| compound | space group | theory | elastic stiffness constant C33 [GPa] | elastic stiffness constant C44 [GPa] | elastic stiffness constant C66 [GPa] | expt. |
|---|---|---|---|---|---|---|
| zinc-blende BP | F-43m | SCAN | 371 | 203 | 203 | C44 = 160 GPa (zincblende, 298 K, Brillouin scattering) |
| hP12-tungsten diboride | - | r²SCAN+rVV10 | 725 | 246 | 240 | - |
| B2 MgAg | Pm3̄m | r²SCAN+D4 | 93.0 | 56.7 | 56.7 | C44 = 48 GPa (B2, single crystal, 298 K) |
| CaFeSi2O6 | C2/c | optB86b-vdW | 244 | 47.8 | 67.9 | - |
| cadmium telluride | - | B3LYP | 46.6 | 20.3 | 20.3 | C44 = 19.94 GPa (zincblende, 298 K) |
| yttrium gallium garnet (Y₃Ga₅O₁₂) | - | HSE06 | 286 | 95.3 | 95.3 | C44 = 95.47 GPa (ultrasonic velocities) |
| CDP | P2₁/m | HSEsol | 34.4 | 11.0 | 6.8 | - |
| terbium mononitride | Fm3̄m | SCAN | 356 | 127 | 127 | - |
| scheelite LLF | - | optB86b-vdW | 172 | 40.1 | 21.5 | - |
| spinel Mn ferrite | - | optB86b-vdW | 204 | 64.4 | 64.4 | - |
| B1 potassium iodide | - | SCAN | 32.0 | 3.9 | 3.9 | C44 = 3.7 GPa (rocksalt) |
| orthorhombic iron diselenide | - | r²SCAN+D3 | 255 | 80.9 | 123 | - |
| pyrite-type platinum diantimonide | Pa3̄ | PBEsol | 238 | 50.3 | 50.3 | C44 = 59 GPa (pyrite, single crystal, 298 K, ultrasonic pulse-echo) |
| chromium aluminum carbide MAX phase | - | vdW-DF2 | 308 | 114 | 117 | - |
| hcp Sc | P63/mmc | HSE06+D3 | 156 | 44.0 | 38.4 | C33 = 106.9 GPa (α, hcp, 300 K), C44 = 27.7 GPa (single crystal), C66 = 26.8 GPa (hcp, single crystal, 298 K) |
| ZrB12 | Fm-3m | HSEsol | 465 | 275 | 275 | C44 = 265 GPa (low-temperature measurement) |
| chromium(III) oxide | R3̄c | vdW-DF-cx | 341 | 150 | 85.3 | C33 = 362 GPa (eskolaite, 298 K), C44 = 159 GPa (eskolaite, 298 K) |
| δ-aluminium oxyhydroxide | Pmn2₁ | RPBE | 245 | 117 | 104 | - |
| 1T-VSe2 | P-3m1 | revTPSS | 20.7 | 11.5 | 51.5 | - |
| neodymium hexaboride | Pm3̄m | PBE+D3 | 482 | 70.3 | 70.3 | C44 = 59 GPa (single crystal, 200 K, ultrasonic) |
| 211 MAX phase Nb₂AlC | - | vdW-DF2 | 261 | 123 | 93.9 | - |
| α-tungsten disilicide | - | B3LYP | 526 | 197 | 188 | C33 = 552.3 GPa, C44 = 211.6 GPa, C66 = 217.5 GPa |
| cubic sodium chlorate | - | SCAN | 64.2 | 14.1 | 14.1 | C44 = 11.6 GPa (cubic, single crystal, 298 K) |
| LaCOB | Cm | rVV10 | 154 | 31.5 | 46.6 | - |